Calculated properties

(100)-oriented V₇Sn surface (space group I4/mmm), film thickness 4.3 Å by hybrid DFT (HSE06) → mean density of states in a window of roughly ±0.2 eV centred on E_F 0.621 states/eV per atom
Al₃N₂P (space group Cmc2₁) by MACE-MPA-0 (machine-learned potential) → E_form -1.06 eV per atom
ordered Zr₀.₅Ti₀.₅Te₂ (space group P2/m), Te_Ti[0] defect, 24-atom cell, μ_i = μ_i(pure element) by rVV10 → defect formation energy 2.82 eV
(100)-oriented Y₂ScRh₃ surface (space group Cmmm), film thickness 9.4 Å by DFT (PBEsol) (remark: doubtful) → mean density of states in a window of roughly ±0.2 eV centred on E_F 0.631 states/eV per atom
LaCu₂, (110) surface slab, thickness ~13 Å, Ge replacing the outermost Cu atoms by DFT (PBEsol) → mean density of states in a window of roughly ±0.2 eV centred on E_F 0.715 states/eV per atom
Fe₄Pt₄Ni₅ (space group P-1), Co_Ni defect (next to 4 Fe and 8 Ni), site fraction 1/10 by hybrid DFT (HSE06) → mean density of states in a window of roughly ±0.4 eV centred on E_F 0.296 states/eV per atom, spin polarization around the Fermi energy -29.51 %, net spin magnetization integrated over the cell 38.3 μB, largest local spin magnetic moment μ_spin 3.511 μB
(10-10)-oriented ScPd₆Sn₂ surface (space group P-62m), film thickness 6.5 Å by DFT (r2SCAN) → workfunction 4.62 eV
(001)-oriented YNiAu surface (space group P2₁/c), film thickness 13.7 Å by r²SCAN+rVV10 → mean density of states in a window of roughly ±0.2 eV centred on E_F 0.639 states/eV per atom
HoIn3 (space group Pm-3m) by SevenNet-0 (machine-learned potential) → atomic volume 25.0 Å3/atom; vs measured: volume 23.86 Å³/atom (diffraction)
RuZn₃Cd₃ (space group C2/m) by hybrid DFT (HSE06) → E_form 0.00 eV per atom
Zr₂Sn₂S₇Se (space group P3m1), Br_S defect (site 5 of 7), 3.57% Br-doped by HSE06+D3(BJ) (remark: doubtful) → net spin magnetization integrated over the cell 0.500 μB, largest local spin magnetic moment μ_spin 0.070 μB
YAlGeO5 (space group Pbam), In substituting for Al, 1 in 4 by DFT (PBEsol) → substitution energy 5.09 eV
YbPb (space group P4/mmm) by DFT (LDA) (remark: doubtful: it includes the strain energy of another functional's geometry) → E_form -0.60 eV per atom; vs measured: formation enthalpy -116.9 kJ/mol (298 K, Knudsen effusion mass spectrometry)
La2Pt3AuSi4 (space group P-4m2), neutral La interstitial, 30-atom cell by hybrid DFT (HSE06) → mean density of states in a window of roughly ±0.4 eV centred on E_F 0.274 states/eV per atom
RbSnCl₂I (space group P-1) by DFT (r2SCAN) → computed direct band gap 2.377 eV
Ta₂RuCo₃Ni₂ (space group Cmmm) by PBEsol+SOC → mean density of states in a window of roughly ±0.4 eV centred on E_F 0.833 states/eV per atom, largest local spin magnetic moment μ_spin 0.714 μB, largest orbital moment magnitude on any atom 0.042 μB
wolframite-type NiMoO₄, Li_Ni defect, site fraction 1/4 by HISS (remark: not the ground state) → computed largest gap near E_F 3.118 eV, computed HOMO-LUMO gap 0.000 eV, net spin magnetization integrated over the cell 5 μB, largest local spin magnetic moment μ_spin 1.624 μB; vs measured: undoped NiMoO4 (P2/c): band gap 1.7 eV (polycrystal, 295 K, optical reflectance edge)
V₂MoO₆ (space group P4₂/mnm) by hybrid DFT (HSE06) → mean density of states in a window of roughly ±0.4 eV centred on E_F 0.441 states/eV per atom
LaPt₄CuGa₂ (space group C2/m) by DFT (r2SCAN) → atomic volume 17.4 Å3/atom
(110)-oriented rock-salt ZnO surface, film thickness 9.1 Å by DFT (r2SCAN) → ionization potential 5.28 eV; vs measured: ZnO (P63mc): ionisation energy 7.47 eV
hexagonal LaBr₃ (space group P6₃/m) by hybrid DFT (HSE06) → length of lattice vector a 8.078 Å, c-axis lattice parameter 4.502 Å, calculated density 4.943 g/cm3, mean nearest-neighbor separation 3.094 Å, minimum atomic pair distance r_min 3.094 Å; vs measured: a = 7.965, c = 4.512 Å, density 5.1 g/cm³ (hexagonal, 298 K)
Ca₃YPt₄ (space group I4/mmm), Y_Ca[0] defect (8-fold site), 32-atom cell, μ_i = μ_i(pure element) by DFT (r2SCAN) (remark: doubtful) → defect formation energy -1.05 eV
Sc4Ga2O, (100) film, about 8 Å thick (on the ordered crystal's own axes), with Y for the outermost Sc by optB88-vdW → mean density of states in a window of roughly ±0.2 eV centred on E_F 0.669 states/eV per atom
(100)-oriented ordered AlP₀.₅As₀.₅ surface (space group Pmn2₁), film thickness 5.9 Å by DFT (r2SCAN) → electron affinity χ 4.36 eV
Heusler TiPd₂Sn by DFT (r2SCAN) → mean density of states in a window of roughly ±0.4 eV centred on E_F 0.600 states/eV per atom
EuAu₅ (space group P6/mmm), Lu_Eu defect, site fraction 1/6 by DFT (r2SCAN) (remark: doubtful: it includes the strain energy of another functional's geometry) → substitution energy 0.92 eV
(100)-oriented MnCo₃ surface (space group I4/mmm), film thickness 3.5 Å by DFT (r2SCAN) (remark: doubtful: it includes the strain energy of another functional's geometry) → specific surface energy 1.78 J/m²
L12 MnPt₃, Co_Mn defect, site fraction 1/8 by SOGGA (remark: doubtful) → mean density of states in a window of roughly ±0.4 eV centred on E_F 0.892 states/eV per atom
Ca2AgGa6Sn (space group P-4m2) by DFT (PBEsol) → mean density of states in a window of roughly ±0.4 eV centred on E_F 0.259 states/eV per atom
SnPtSe₄ (space group P-3m1), Sb_Se defect (site 4 of 4), site fraction 1/24 by HSE06+D3(BJ) → mean density of states in a window of roughly ±0.4 eV centred on E_F 0.185 states/eV per atom
VPd₂NiGe₂ (space group P-4m2), Pd_V[0] defect, 24-atom supercell by DFT (r2SCAN) → average nearest-neighbor outward relaxation at the defect site 0.013 Å, greatest distance moved by any host atom 0.059 Å
ZrAu2Al2 (space group P4/nmm), (100) surface, 6.1 Å film by DFT (r2SCAN) → workfunction 4.44 eV